DFT results

Li3Sb (space group Fm-3m) was studied in DFT-HSE06, where its calculated band gap equals 1.17 eV. When it is measured, the band gap is 1.25 eV (β).
Within GW (G0W0@PBE), BN (space group P6̄m2, #187) is found to have a calculated band gap of 5.96 eV. As measured, it has an optical gap of 6.04 eV (deep-UV cryogenic micro-photoluminescence of the exciton).
LiAlGe (space group F-43m) was studied in vdW-DF-cx (remark: doubtful: the gap is so narrow that the bands may be crossed or inverted), where its calculated band gap equals 0.11 eV.
Within DFT-PBEsol, rutile GeO2 (space group P42/mnm) (+3% biaxial strain in the (001) plane) is found to have a calculated band gap of 1.40 eV. In the lab, unstrained GeO2 (rutile, P42/mnm) shows an optical gap of 5.35 eV (direct-allowed transition).
rock-salt BaSe (space group Fm-3m) (-1.5% biaxial strain in the (001) plane) was studied in DFT-PBEsol, where its calculated band gap equals 1.71 eV. Experimentally, unstrained BaSe (NaCl type, Fm-3m) has a band gap of 3.42 eV (single crystal, 2 K, indirect, X conduction band to Γ valence band).
SrGaSiH (space group P3m1) was studied in PBE0@PBE, where its calculated band gap equals 1.42 eV.
Within RPBE, InAlP2 (space group P3m1) is found to have a calculated band gap of 1.60 eV. Measurements on Al0.5In0.5P (alloy, F-43m) find a smallest direct gap of 2.69 eV (film, 5 K).
Within DFT-HSE06, Li₄HI₃ (space group Pm3̄m, #221) is found to have a calculated band gap of 4.28 eV.
Within GW (G0W0@PBE), marcasite-type OsAs₂ is found to have a calculated band gap of 1.02 eV. In experiments on it, the band gap is 0.9 eV (powder, 300 K, optical reflectance).
B2 BePd (space group Pm-3m) was studied in DFT-PBE, where its calculated band gap equals 0.00 eV.
Ag₃Au (space group Fm3̄m, #225) was studied in DFT-PBE, where its calculated band gap equals 0.00 eV.
Within DFT-HSE06, cubic CaF₂ (biaxial ε∥ = -0.5%, (001) plane) is found to have a calculated band gap of 9.51 eV. As measured, unstrained CaF2 (Fm-3m) has a band gap of 12.0 eV (approximate value).
Cu2O (space group Pn-3m) (at 16 GPa) was studied in GW (G0W0@PBE), where its calculated band gap equals 0.83 eV. In experiments on Cu2O (Pn-3m) at ambient pressure, the band gap is 2.0 eV (0 K).
LiNi₂Ge (space group Fm3̄m, #225) (using the LiNi₂Sn cell parameters) was studied in DFT-PBEsol, where its calculated band gap equals 0.00 eV.
B3N2P (space group I-4m2) was studied in GFN1-xTB (tight binding), where its calculated band gap equals 3.24 eV.
Within DFT-PBE, KBrO₃ (space group R3m, #160) is found to have a calculated band gap of 3.58 eV.
ZrC (space group Fm3̄m, #225) (using the TiC cell parameters) was studied in DFT-PBEsol, where its calculated band gap equals 0.00 eV.
hexagonal close-packed Lu (at 1.5 GPa) was studied in LAK, where its calculated band gap equals 0.00 eV. Experimentally, Lu (P63/mmc) at ambient pressure has a band gap of 0 eV (a metal, no gap).
Within mBJ, CdS (space group Cmc2₁, #36) is found to have a calculated band gap of 2.74 eV. In the lab, CdS (phase not stated) shows a band gap of 2.43 eV (298 K, direct, bulk value).
Within DFT-PBE, fluorite-type AuIn₂ (at 3 GPa) is found to have a calculated band gap of 0.00 eV. Experiment gives AuIn2 (Fm-3m) at ambient pressure a band gap of 0 eV (a metal, no gap).
Within DFT (LDA), ordered Zr₀.₅Hf₀.₅C (space group P4/mmm, #123) (using the ZrTaC₂ cell parameters) is found to have a calculated band gap of 0.00 eV.
Within HSE06@PBE, cassiterite (SnO₂) (at 8 GPa) is found to have a calculated band gap of 3.15 eV. Experimentally, SnO2 (rutile, P42/mnm) at ambient pressure has a band gap of 3.5 eV.
TiPtSi (space group F4̄3m, #216) was studied in revTPSS, where its calculated band gap equals 0.96 eV.
Within DFT-PBEsol, AgCoO₂ (space group P6₃/mmc, #194) (using the AgInO₂ cell parameters) is found to have a calculated band gap of 0.00 eV.
TaHfC2 (space group R-3m) (on the lattice of TaNbC2) was studied in DFT-PBEsol, where its calculated band gap equals 0.00 eV.
Within GW (G0W0@PBE), B3 BeSe (uniaxial [110] strain of -2.4%) is found to have a calculated band gap of 3.48 eV. In experiments on unstrained BeSe (F-43m), the band gap is 4.0 eV.
Within PBE+rVV10L, 1T-SnS₂ (-3% biaxial strain in (0001), no Poisson relaxation) is found to have a calculated band gap of 1.31 eV. In experiments on unstrained SnS2 (CdI2 type, P-3m1), the band gap is 2.21 eV (indirect, optical absorption).
Within HSE06@PBE, BAl2P2As (space group I-4m2) is found to have a calculated band gap of 1.43 eV.
Within rev-vdW-DF2, ScPd3 (space group Pm-3m) (on the lattice of TiPd3) is found to have a calculated band gap of 0.00 eV.
ordered InSb₀.₅P₀.₅ (space group P4̄m2, #115) was studied in PBE+D3, where its calculated band gap equals 0.00 eV.
Within DFT-HSE06, InP (at 4 GPa) is found to have a calculated band gap of 1.81 eV. As measured, InP (zincblende, F-43m) at ambient pressure has a band gap of 1.29 eV (300 K).
Within PBE+D3(BJ), brucite MgH₂O₂ (under +2.4% shear between [112̄0] and [11̄00]) is found to have a calculated band gap of 4.44 eV.